Simulation summary

Compound, Space group, System, Method, Result, experimental value
Au2Ca, Imma, -, PBEsol, lattice constant a 4.586 Å; lattice constant b 6.980 Å; lattice constant c 8.145 Å; density 11.06 g/cm³; mean distance to the nearest neighbour 2.845 Å, "a = 4.6, b = 7.085, c = 8.055 Å (diffraction, on the paper's own axes)"
Nb2Pd3, Immm, -3% uniaxial strain along [010], r2SCAN, lattice constant a 2.820 Å; lattice constant b 3.877 Å; lattice constant c 14.43 Å; density 10.64 g/cm³; mean distance to the nearest neighbour 2.764 Å; shortest distance from Nb to its first shell of neighbours 2.750 Å, -
CaSb2SnO6, R3, -, PBEsol, lattice constant a 5.915 Å; lattice constant c 15.53 Å; density 5.275 g/cm³; mean distance to the nearest neighbour 2.055 Å; shortest distance from O to its first shell of neighbours 2.022 Å; longest distance from O to its first shell of neighbours 2.209 Å, -
Au4RhMg2, I4/mmm, -, r2SCAN, lattice constant a 5.540 Å; lattice constant c 8.217 Å; density 12.37 g/cm³; mean distance to the nearest neighbour 2.770 Å, -
Zr2O, Pnnm, -, r2SCAN, lattice constant a 5.164 Å; lattice constant b 5.737 Å; lattice constant c 3.217 Å; density 6.915 g/cm³; mean distance to the nearest neighbour 2.287 Å; mean distance from Zr to its 3 nearest neighbours 2.293 Å, -
Ga3AlP2Sb2, Cmm2, +1.5% uniaxial strain along [001], HSE06, lattice constant a 8.158 Å; lattice constant b 8.162 Å; lattice constant c 5.913 Å; density 4.569 g/cm³; mean distance to the nearest neighbour 2.474 Å; shortest distance from P to its first shell of neighbours 2.423 Å, -
SnAuZr6, Pm-3, -, r2SCAN, lattice constant a 5.564 Å; density 8.322 g/cm³; mean distance to the nearest neighbour 2.819 Å, -
AlRhPt2, P4/mmm, -, r2SCAN, lattice constant a 3.831 Å; lattice constant c 3.910 Å; density 15.05 g/cm³; mean distance to the nearest neighbour 2.709 Å, -
ordered Ga0.25In0.75As, P2/m, pressurized to 1.5 GPa, r2SCAN, lattice constant a 6.657 Å; lattice constant b 3.884 Å; lattice constant c 6.755 Å; density 6.788 g/cm³; mean distance to the nearest neighbour 2.742 Å; shortest distance from Ga to its first shell of neighbours 2.702 Å, -
Cu3Co2Ti3, P-62m, -, r2SCAN, lattice constant a 6.542 Å; lattice constant c 2.850 Å; density 7.106 g/cm³; mean distance to the nearest neighbour 2.462 Å, -
ordered Mg0.5Zn0.5In2O4, F-43m, -, r2SCAN, lattice constant a 8.935 Å; density 6.303 g/cm³; mean distance to the nearest neighbour 2.071 Å; shortest distance from O to its first shell of neighbours 2.027 Å; longest distance from O to its first shell of neighbours 2.185 Å, -
Cd2MnI5Cl, Cm, +3% uniaxial strain along [100], r2SCAN+rVV10, lattice constant a 7.348 Å; lattice constant b 12.36 Å; lattice constant c 6.770 Å; density 5.131 g/cm³; mean distance to the nearest neighbour 2.792 Å; shortest distance from Cd to its first shell of neighbours 2.759 Å, -
MgSe2, C2/m, -, PBEsol, lattice constant a 6.749 Å; lattice constant b 4.420 Å; lattice constant c 5.343 Å; density 4.169 g/cm³; mean distance to the nearest neighbour 2.509 Å; β of the conventional cell 114.4 °, -
MgYSn2, I4/mmm, -, r2SCAN, lattice constant a 4.560 Å; lattice constant c 9.442 Å; density 5.930 g/cm³; mean distance to the nearest neighbour 3.225 Å, -
ordered YInSe2.5S0.5, Cm, -1.5% strain applied along the [001] axis, r2SCAN+D3(BJ), lattice constant a 20.42 Å; lattice constant b 4.140 Å; lattice constant c 7.016 Å; density 4.952 g/cm³; mean distance to the nearest neighbour 2.630 Å; shortest distance from Se to its first shell of neighbours 2.530 Å, -
SrSnV2O8, P-3m1, -3% biaxial strain in the (11-20) plane, r2SCAN, lattice constant a 5.478 Å; lattice constant c 6.668 Å; density 4.070 g/cm³; mean distance to the nearest neighbour 1.787 Å; shortest distance from O to its first shell of neighbours 1.629 Å; longest distance from O to its first shell of neighbours 1.732 Å, -